Computed values

* Ge2Si in Imma: rev-vdW-DF2 atomic volume 22.7 Å³ per atom
* LiAgGeS3 in P21, (001) plane strained biaxially by -1%: PBE atomic volume 21.6 Å³ per atom
* TiMo2S3Se3 in P3m1: GFN1-xTB (tight binding) (remark: doubtful: it relaxed to a cell whose proportions differ from the given one's by over 8%) atomic volume 18.7 Å³ per atom
* K3RbSeTe4 in Imm2: PBEsol atomic volume 40.9 Å³ per atom
* K5AgS3 in P-62m: PBEsol atomic volume 32.0 Å³ per atom
* alpha-aluminium: PBEsol atomic volume 16.1 Å³ per atom [measured: volume 16.60 Å³/atom (diffraction)]
* ZnPbSSe in R3m: PET-OMAD-S (machine-learned potential) atomic volume 21.6 Å³ per atom
* Nd2Co19Si3 in C2/m: PBE atomic volume 12.4 Å³ per atom
* YCoO3 (yttrium orthocobaltite) in R-3c: PBEsol atomic volume 10.0 Å³ per atom
* CoPt2Ni in P3m1: EAM (force field) atomic volume 13.0 Å³ per atom
* NbPt3S6Se2 in P2/m: GFN1-xTB (tight binding) atomic volume 17.1 Å³ per atom
* GeO2 (germanium oxide) in R32: MACE-MPA-0 (machine-learned potential) atomic volume 19.6 Å³ per atom [measured: GeO2 (P42/mnm): volume 9.26 Å³/atom (diffraction)]